Calculated properties

crystal, space group, case, experimental value, theory, remark, result
rock-salt GaN, Fm-3m, -, "bulk modulus = 208 GPa (NaCl type, bulk material, high-pressure phase, high-pressure X-ray diffraction)", PET-OMAD-S (machine-learned potential), -, B0 247 GPa
FeCoPdNi, Pmmm, -, -, GGA-PBEsol, -, theoretical density 9.878 g/cm^3; average distance from each atom to its closest neighbor 2.524 Å; lattice parameter a 3.554 Å; unit cell dimension b 3.586 Å; cell parameter along the c axis 3.692 Å; mean distance d_avg of the 12 nearest atoms from the Co site 2.553 Å
ordered Ge0.5Si1.5C3, Cm, -, -, MACE-MPA-0 (machine-learned potential), doubtful: this method may have relaxed the cell to another structure than the given one, B0 150 GPa
α-CsPbBr3, -, [110] axis strained uniaxially by +1.2%, unstrained CsPbBr3 (Pm-3m): volume = 40.45 Å³/atom (diffraction), GGA-PBE, -, average volume per atom 43.5 Å^3/atom
CsCl-type RuSi, Pm-3m, -, -, rSCAN, doubtful: it includes the strain energy of another functional's geometry, E − E(P213) 27.39 meV per atom
HfGe4SiN8, R3m, ε_biax = -1.6% in the (10-10) plane, -, r²SCAN, -, "E_strained − E_unstrained 8.244 meV per atom; average in-plane normal stress (+ tensile, − compressive) -7.775 GPa"
W3Nb2, Fmmm, lattice fixed to that of W3Mo2, -, GGA-PBE, -, "near-Fermi-level density of states (DOS, window half-width ≈ 0.2 eV) 0.507 states/eV per atom"
Ba2BiPbO6, C2/m, -, -, GGA-PBE, -, "near-Fermi-level density of states (DOS, window half-width ≈ 0.2 eV) 0.114 states/eV per atom"
Ge3C, P21/m, -, -, GGA-PBEsol, -, E_form 0.82 eV atom⁻¹
RuFe5Pt2, Cmmm, under +1.5% shear between [100] and [010], -, GGA-PBE, -, magnetic moment per atom 1.67 μ_B/atom
ordered Mg3As1.5P0.5, R-3m, -, -, GGA-PBEsol, -, theoretical density 2.914 g/cm^3; average distance from each atom to its closest neighbor 2.615 Å; lattice parameter a 8.592 Å; cell parameter along the c axis 10.73 Å; mean distance d_avg of the 4 nearest atoms from the Mg site 2.649 Å
CuAlO2, R-3m, -, "density = 5.104 g/cm³ (rhombohedral, X-ray), a = 2.854, c = 16.926 Å (delafossite, single crystal, hexagonal setting, single-crystal X-ray diffraction)", GGA-PBEsol, -, theoretical density 5.518 g/cm^3; average distance from each atom to its closest neighbor 2.016 Å; lattice parameter a 2.807 Å; cell parameter along the c axis 16.21 Å; mean distance d_avg of the 12 nearest atoms from the Cu site 2.578 Å
Fe3NiB4, Pmn21, -, -, SevenNet-0 (machine-learned potential), -, E_form -0.38 eV atom⁻¹
BaRbFe4As4, Cmmm, spin-unpolarized, -, LDA, -, Fermi-level density of states 0.861 states/eV per atom
MgCd2ZnSe4, Amm2, -, -, GGA-PBEsol, doubtful, one-third of the trace of the high-frequency dielectric tensor 6.971; direction-averaged n(0) 2.640
Cu2FeSnS4, Fmm2, "(001) biaxial strain, ε∥ = +3%, ε⊥ = 0", -, GGA-PBE, -, average distance from each atom to its closest neighbor 2.368 Å; minimum first-shell distance around Fe 2.334 Å; longest Fe–neighbour distance in the first coordination sphere 2.334 Å
La3Pt3As4, I-43d, -, -, GGA-PBEsol, -, "near-Fermi-level density of states (DOS, window half-width ≈ 0.4 eV) 0.785 states/eV per atom"
Mn3CoCu2Al6, P2/m, at 4.5 GPa, -, GGA-PBE, -, lattice parameter a 6.975 Å; unit cell dimension b 2.797 Å; cell parameter along the c axis 8.385 Å; theoretical density 5.683 g/cm^3; average distance from each atom to its closest neighbor 2.509 Å; mean distance d_avg of the 12 nearest atoms from the Co site 2.591 Å
CuPt-ordered GaP0.5As0.5, -, -, -, GGA-PBEsol, -, ΔE vs. P-4m2 order 1.725 meV per atom
ordered Cd0.5Hg0.5Te, P3m1, -, -, r²SCAN, without LO-TO splitting, highest phonon wavenumber at q = 0 (without LO–TO splitting) 139 cm-1
ScInGa2O6, R3, [1-100] axis strained uniaxially by -3.6%, -, GGA-PBEsol, -, conduction-band effective mass 0.30 mₑ
wurtzite GaSb, P63mc, -, -, GGA-PBE, -, C44 23.21 GPa
WTiS2Se2, P3m1, at 3 GPa, -, vdW-DF-cx, -, "near-Fermi-level density of states (DOS, window half-width ≈ 0.2 eV) 0.310 states/eV per atom"
WReS4, P-6m2, -, -, rev-vdW-DF2, -, average volume per atom 17.8 Å^3/atom
ordered In0.5Al0.5N, P3m1, -, -, GGA-PBE, -, E − E(P-6m2) -267.5 meV per atom
BiGaTe3, -, sheet, -, r²SCAN+D3(BJ), -, computed minimum vertical band gap 0.830 eV
MnFeGe2, P6/mmm, ε_biax = +0.5% in the (0001) plane, -, LDA, -, average volume per atom 13.7 Å^3/atom
LuLaIr6B4, P6/mmm, "+3% [0001] uniaxial strain, lateral dimensions fixed", -, GGA-PBE, -, "near-Fermi-level density of states (DOS, window half-width ≈ 0.4 eV) 0.371 states/eV per atom; applied uniaxial stress (σ > 0 for tension) 10.10 GPa"
bixbyite La2O3, -, -, "La2O3 (C-form, Ia-3): optical gap = 5.6 eV (film, onset of strong absorption, UV absorption edge)", HSE06@PBE, -, computed band gap 5.13 eV
Ru3Pt, Pm-3m, -, -, MACE-MPA-0 (machine-learned potential), -, vL (polycrystal) 6.278 km s⁻¹; transverse sound velocity vt of the polycrystalline aggregate 3.600 km s⁻¹; Debye temperature from elastic constants 491.5 K
graphite (C), P63/mmc, -0.5% biaxial strain in the (0001) plane, unstrained C (P63/mmc): volume = 8.82 Å³/atom (diffraction), r²SCAN+rVV10, -, average volume per atom 8.6 Å^3/atom
FeCo6, Cmcm, -, -, GGA-PBEsol, -, computed band gap 0.00 eV